* HgO (P3221), H substituting for O, 8.33% H: HSE06+D3(BJ) computed widest gap near the Fermi level 2.284 eV, computed gap between filled and empty levels 0.000 eV [experiment: undoped HgO (Pnma): band gap 2.2 eV (at an unstated temperature)]
* BiInAu (No. 156): r2SCAN density of states within about 0.4 eV of the Fermi level 0.381 states/eV per atom
* Sr3TaTi2O9 (P-3m1), neutral Sr vacancy (site 2 of 2), 30-atom cell, from the pure elements: r2SCAN defect formation energy 3.82 eV
* MoW2N3 (No. 5), neutral missing N atom (v_N), 36-atom cell: HSE06 density of states within about 0.4 eV of the Fermi level 0.402 states/eV per atom